DFT results

Formula; Symmetry; System; lab value; Method; Remark; Result
InGaAl4N6; Cm; -2% biaxial strain in the (010) plane; -; PBE; -; "reciprocal of the direction-averaged inverse hole effective mass 0.622 m_e; strain energy 10.58 meV per atom; average in-plane normal stress (+ tensile, − compressive) -7.174 GPa"
rhombohedral ordered In0.5Ga0.5AlO3; R3; -; -; PBE0@PBE; -; computed band gap Eg 5.38 eV
cubic Ba2RuSnO6; Fm-3m; under 6 GPa pressure; -; PBEsol; -; magnetic moment per atom 0.20 μ_B/atom
monoclinic In4N2PSb; Cm; (001) biaxial strain, ε = -1%; -; BLYP; -; computed band gap Eg 0.00 eV
tetragonal SrFeNO2; P4/mmm; under 5 GPa pressure; -; PBEsol; -; cell volume per atom 10.7 Å³ per atom
tetragonal VWN; P4/nmm; -; -; PBEsol; -; "DOS within ~0.2 eV of EF 0.440 states/eV per atom; Drude ħω_p (rms average over x, y and z) 6.375 eV; unscreened plasma energy in the basal plane 7.604 eV; ħω_p,c 2.501 eV; ρ0λ averaged over transport directions 8.316 10⁻¹⁶ Ω m²; basal-plane ρλ 5.877 10⁻¹⁶ Ω m²"
orthorhombic ordered TiSi0.5Ge0.5; Pmma; (100) biaxial strain, ε = +3%; -; PET-MAD-S 1.6 (machine-learned potential); doubtful: it relaxed to a cell whose proportions differ from the given one's by over 8%; cell volume per atom 17.4 Å³ per atom
tetragonal CdIn2Se4; I-42m; -; CdIn2Se4 (P-42m): band gap 1.55 eV (photocurrent spectral response in a photoelectrochemical cell); TPSS; -; computed band gap Eg 0.89 eV
monoclinic Pt3Ni3Ge2Si; Pm; (001) biaxial strain, ε = -3%; -; PBEsol; -; "a-axis lattice constant 6.052 angstrom; b 3.369 angstrom; lattice parameter c 6.437 angstrom; crystallographic density Dx 13.29 g/cm³; ⟨dNN⟩ 2.339 angstrom; shortest Ge–neighbor distance in the first coordination shell 2.290 angstrom"
rhombohedral ordered Ga0.5Al0.5N; R3m; -; -; PBE+D3(BJ); -; lowest Γ-point phonon frequency excluding acoustic modes (imaginary reported as negative) 182.1 1/cm
Hf2Ti3CN4; R3m; +2.25% shear strain between [0001] and [1-100]; -; PBE; -; "⟨dNN⟩ 2.161 angstrom; shortest C–neighbor distance in the first coordination shell 2.151 angstrom; distance from C to its farthest first-shell neighbor 2.239 angstrom"
BiSbSeTe2; -; 2D sheet, uniaxial strain of +3% parallel to the shortest primitive vector, no Poisson relaxation; -; PBEsol; -; "⟨dNN⟩ 2.981 angstrom; thickness between the outermost atoms 7.020 angstrom; shortest Bi–neighbor distance in the first coordination shell 3.030 angstrom; distance from Bi to its farthest first-shell neighbor 3.062 angstrom"
trigonal Co7Pd3; P3m1; -; -; PBEsol; -; magnetic moment per atom 1.32 μ_B/atom
Li2HOCl; Pnma; -; -; WC; -; computed band gap Eg 5.21 eV
hexagonal RbCdBr3; P6_3mc; -; -; PBEsol; -; cell volume per atom 32.7 Å³ per atom
monoclinic TaNb2N3; C2/m; under 2.5 GPa pressure; -; PBEsol; -; DOS within ~0.4 eV of EF 0.408 states/eV per atom
orthorhombic Cd2PbO4; Pbam; -; -; TPSS; -; DOS within ~0.4 eV of EF 0.028 states/eV per atom
monoclinic HfWO5; Pm; (100) biaxial strain, ε = +3%; -; PBEsol; doubtful; "DOS within ~0.2 eV of EF 0.082 states/eV per atom; strain energy 15.23 meV per atom"
hexagonal YNbSe2Te2; P-6m2; -; -; PBE+D3(BJ); -; DOS within ~0.2 eV of EF 0.963 states/eV per atom
B2AsSb; P-4m2; -2% biaxial strain in the (001) plane; -; PBE; -; cell volume per atom 15.6 Å³ per atom
orthorhombic ordered Mg0.5Zn0.5O; Pmm2; ordered P-4m2 structure; -; rigid-ion Morse (force field); -; cell volume per atom 11.9 Å³ per atom
trigonal W2ZrN3; P3m1; -; -; PBE; -; cell volume per atom 13.0 Å³ per atom
trigonal CoNi5O6; P-3m1; -; -; PET-OMat-S (machine-learned potential); -; bulk elastic modulus 180 GPa
LuInGa2O6; R3; -1.6% biaxial strain in the (0001) plane; -; PBEsol; -; cell volume per atom 11.1 Å³ per atom
orthorhombic Hf2ZrO6; Immm; under 6 GPa pressure; -; PET-OMAD-S (machine-learned potential); -; cell volume per atom 10.4 Å³ per atom
WS3; P-421m; -; -; PBE; -; DOS within ~0.4 eV of EF 0.589 states/eV per atom
Cu3Au-type HfIr3; -; -; -; PBE; -; computed band gap Eg 0.00 eV
ScCuTe2; P3m1; -2% uniaxial strain along [11-20]; -; PBE; -; cell volume per atom 26.2 Å³ per atom
Ni3Pd3Sn2; Pm; -; -; r2SCAN; -; cell volume per atom 14.4 Å³ per atom
Ti4S2Se3Te3; P3m1; on the lattice of Mo4S2Se3Te3; -; PBE+D3(BJ); doubtful; DOS within ~0.4 eV of EF 0.718 states/eV per atom
monoclinic ordered Nb0.5Ta0.5W; P2/m; -; -; revPBE+SOC; -; "DOS within ~0.2 eV of EF 0.679 states/eV per atom; mean carrier speed at the Fermi energy 5.657 10⁵ m/s"
rhombohedral W2Si3C5; R3m; uniaxial strain ε = +2% along [0001]; -; PBEsol; -; "DOS within ~0.2 eV of EF 0.268 states/eV per atom; strain energy 6.156 meV per atom; tension-positive uniaxial stress 8.735 GPa"